How well do first-principles methods describe Li3BS3 (Pnma)?

Volume. Measurements give 18.05 Å³/atom (293 K, diffraction). Calculations give 17.69 Å³/atom with a learned potential, on a structure that the potential relaxed and DFT didn't, by a learned potential, on a structure that it relaxed and DFT didn't.